First-principles data

Q: What does r2SCAN+U give for monoclinic V3O5 (P2/c)?
A: The mean atomic volume is 10.3 Å^3/atom.
Measurements on V3O5 (P2/c) find a volume of 10.24 Å³/atom (diffraction).

Q: What does r2SCAN+rVV10 give for orthorhombic SnHf2PbSe2S4 (Pmn21)?
A: The mean atomic volume is 24.4 Å^3/atom.

Task: estimate the r2SCAN+U result for orthorhombic Ni4Bi7PO24 (Pmm2).
Answer: mean atomic volume 12.1 Å^3/atom

Q: What does r2SCAN+rVV10 give for cubic Ce2La2O7 (Fd-3m)?
A: The mean atomic volume is 15.8 Å^3/atom.